With SCAN, we obtain for Ti3Nb (Amm2) a density of electronic states g(E) within roughly 0.2 eV on either side of the Fermi level of 1.591 states/eV per atom and an average band velocity magnitude at E_F of 2.638 10⁵ m/s.
With HSE, we obtain for BaPtGa (P6_3/mmc) (remark: doubtful) a density of electronic states g(E) within roughly 0.2 eV on either side of the Fermi level of 0.616 states/eV per atom.
With WC, we obtain for Sn3PbSi2 (Imm2) (+3.6% isotropic strain within the (100) plane) a density of electronic states g(E) within roughly 0.2 eV on either side of the Fermi level of 0.175 states/eV per atom.
With OFR2, we obtain for Ti2Cr2C3 (C2/m) a density of electronic states g(E) within roughly 0.2 eV on either side of the Fermi level of 0.672 states/eV per atom.
Calculations on Ta2NbAsN2 (Amm2) with HSE12s yield a density of electronic states g(E) within roughly 0.2 eV on either side of the Fermi level of 0.042 states/eV per atom, a polycrystalline shear modulus in the Voigt-Reuss-Hill approximation of 190.0 GPa, a VRH Young's modulus of 467.4 GPa, a Hill-averaged Poisson ratio of 0.230, a longitudinal acoustic velocity (polycrystalline average) of 6.667 km/s and an aggregate shear-wave velocity V_S of 3.949 km/s.
With MN12-SX, we obtain for Ta3In3Al2 (P-62m) a density of electronic states g(E) within roughly 0.2 eV on either side of the Fermi level of 0.320 states/eV per atom.
With r²SCAN-L, we obtain for V2CP MAX phase (P6_3/mmc) a density of electronic states g(E) within roughly 0.2 eV on either side of the Fermi level of 0.449 states/eV per atom.
With AM05, we obtain for digallium trisulfide (R-3c) (at the lattice parameters of Sc2S3) a density of electronic states g(E) within roughly 0.2 eV on either side of the Fermi level of 0.132 states/eV per atom.
With revTPSS, we obtain for PdSn2 (Fm-3m) a density of electronic states g(E) within roughly 0.2 eV on either side of the Fermi level of 0.389 states/eV per atom and an average band velocity magnitude at E_F of 9.636 10⁵ m/s.
Calculations on Au2TiAl (Fm-3m) (at the lattice parameters of Zr2TiAl) with LDA yield a density of electronic states g(E) within roughly 0.2 eV on either side of the Fermi level of 0.693 states/eV per atom and an average band velocity magnitude at E_F of 3.617 10⁵ m/s.
Calculations on Ga2AlP2As (P-3m1) (at 6 GPa) with optPBE-vdW yield a density of electronic states g(E) within roughly 0.2 eV on either side of the Fermi level of 0.422 states/eV per atom.
Calculations on L12 Fe3Ge (-0.8% isotropic strain within the (001) plane) with HSE yield a density of electronic states g(E) within roughly 0.2 eV on either side of the Fermi level of 0.325 states/eV per atom, an electron spin polarization in an energy window around E_F of -25.37 %, a maximum atom-resolved spin moment of 3.026 μ_B, a strain energy per atom of -0.260 meV/atom and a ⟨σ_∥⟩ (tension positive) of -0.279 GPa. Experimentally, unstrained Fe3Ge (Pm-3m) has an ordered moment of 2.2 μB (for Fe, magnetization and Mossbauer spectroscopy).